DFT results

[HSE06] GeAs in Pbam: average volume per atom = 27.0 Å^3/atom
[r²SCAN] FeCoAl in P3m1, no. 156: average volume per atom = 11.6 Å^3/atom
[r²SCAN] OsTc3N2 in P3m1: average volume per atom = 11.2 Å^3/atom
[r²SCAN] Pm3Pd20P7 in Fm-3m: average volume per atom = 15.9 Å^3/atom
[r2SCAN+U+rVV10] KCoO2 in P4/nmm: average volume per atom = 14.1 Å^3/atom [experiment: volume 14.36 Å³/atom (diffraction)]
[r²SCAN] Zn₂AuGaSe₄ in I4̄2m, no. 121: average volume per atom = 23.6 Å^3/atom
[r2SCAN+D4] silicon diiodide in R3̄m, no. 166: average volume per atom = 34.9 Å^3/atom
[r²SCAN] CdSn₁₂Te₁₀S₃ in R3, no. 146: average volume per atom = 31.2 Å^3/atom
[r²SCAN] rhombohedral CaC₆: average volume per atom = 10.3 Å^3/atom
[vdW-DF3-opt2] Cs₂NaS in P6₃/mmc, no. 194: average volume per atom = 47.0 Å^3/atom
[r2SCAN+rVV10] HfSn₂S₄ in C2/m, no. 12: average volume per atom = 26.9 Å^3/atom
[r²SCAN] LaYSn₂O₇ in Imma, no. 74: average volume per atom = 13.4 Å^3/atom
[r²SCAN] double perovskite Ba₂CoReO₆: average volume per atom = 13.1 Å^3/atom
[r²SCAN] chalcopyrite ZnSiSb₂: average volume per atom = 27.4 Å^3/atom
[r2SCAN+rVV10] NaAlTe2 in Ibam: average volume per atom = 28.7 Å^3/atom
[r²SCAN] Zr4In2N in I41/amd: average volume per atom = 19.6 Å^3/atom
[r²SCAN] Mg₂Ir₃Sb in P3̄m1, no. 164: average volume per atom = 15.4 Å^3/atom
[PBEsol] Co₂PdSn₄ in R3̄m, no. 166: average volume per atom = 18.5 Å^3/atom
[r²SCAN] LiSc₂O₃ in P3̄m1, no. 164: average volume per atom = 10.4 Å^3/atom
[r²SCAN] SrAu₂Ge₂ in I4/mmm, no. 139: average volume per atom = 21.4 Å^3/atom [experiment: volume 21.05 Å³/atom (diffraction)]
[r²SCAN] beta-lithium orthotantalate in C2/c, no. 15: average volume per atom = 9.3 Å^3/atom [experiment: volume 9.43 Å³/atom (293 K, diffraction)]
[r²SCAN] MgNb₂N₃ in P6₃22, no. 182: average volume per atom = 10.3 Å^3/atom
[PBEsol] Pa₄TiMo in P6/mmm, no. 191: average volume per atom = 20.2 Å^3/atom
[r2SCAN+U] FeAl₃O₆ in R3, no. 146: average volume per atom = 8.9 Å^3/atom
[r²SCAN] Ge4NbN7 in F-43m: average volume per atom = 12.9 Å^3/atom
[r²SCAN] ordered TaW₀.₅Mo₁.₅ in P3̄m1, no. 164: average volume per atom = 16.3 Å^3/atom
[r2SCAN+U] FeAl₂V₃O₁₂ in C2/m, no. 12: average volume per atom = 11.0 Å^3/atom
[r²SCAN] Hf₂HgC in R3̄m, no. 166: average volume per atom = 17.2 Å^3/atom
[r²SCAN] SrMg2Ag4 in I4/mmm: average volume per atom = 21.3 Å^3/atom
[HSE06] magnesium boron nitride in P6₃/mmc, no. 194: average volume per atom = 12.4 Å^3/atom [experiment: volume 12.46 Å³/atom (diffraction)]
[r²SCAN] HoNiZnSi₂ in P4/nmm, no. 129: average volume per atom = 15.5 Å^3/atom
[r²SCAN] Pt2Ga3Ge in Pnma: average volume per atom = 17.6 Å^3/atom